[DFT-PBE] ordered Sc0.5Al0.5N (space group I4_1/amd): cell volume per atom = 10.2 Å³/atom
[PET-MAD-S 1.6 (machine-learned potential)] Sc8AlInN10 (space group P2/m): cell volume per atom = 11.1 Å³/atom
[MACE-MPA-0+D3(BJ) (machine-learned potential)] Cs2LiLaI6 (space group Fm-3m): cell volume per atom = 43.7 Å³/atom
[DFT-r2SCAN] Cd2GaTaAs4 (space group Pmm2): cell volume per atom = 26.0 Å³/atom
[rev-vdW-DF2] GePbC2 (space group R3m): cell volume per atom = 15.6 Å³/atom
[PET-OMAD-S (machine-learned potential)] BaHg2As2 (space group I4/mmm): cell volume per atom = 25.6 Å³/atom
[SevenNet-l3i5 (machine-learned potential)] Li2PtGa (space group F-43m): cell volume per atom = 14.0 Å³/atom; vs measured: volume 13.97 Å³/atom (diffraction)
[PET-OMat-S (machine-learned potential)] MnP-type NiGe: cell volume per atom = 13.6 Å³/atom; vs measured: volume 13.40 Å³/atom (diffraction)
[SevenNet-l3i5 (machine-learned potential)] rhombohedral YOF (space group R-3m), started as R-3m: cell volume per atom = 13.6 Å³/atom; vs measured: volume 13.10 Å³/atom (diffraction)
[DFT-r2SCAN] Zr3N2 (space group R-3c), -1.5% biaxial strain parallel to (10-10): cell volume per atom = 14.2 Å³/atom
[DFT (LDA)] ordered Zr0.5Ti0.5WSi2 (space group Pmm2), -0.5% biaxial strain parallel to (100): cell volume per atom = 15.1 Å³/atom
[DFT-PBE] B1 LiH, uniaxial strain ∥ [111]: +1%: cell volume per atom = 8.1 Å³/atom; vs measured: unstrained LiH (Fm-3m): volume 8.45 Å³/atom (diffraction)
[PBE+D3(BJ)] ordered Mg0.5Cd0.5Te (space group R3m): cell volume per atom = 33.8 Å³/atom
[DFT-PBEsol] ordered PbHf0.5Ti0.5O3 (space group I4mm), -1% biaxial strain parallel to (100): cell volume per atom = 12.9 Å³/atom
[DFT-PBE] ThCr2Si2-type BaRu2As2: cell volume per atom = 21.7 Å³/atom
[DFT-PBE] MnS (space group Cmc21): cell volume per atom = 20.7 Å³/atom; vs measured: MnS (F-43m): volume 21.95 Å³/atom (diffraction)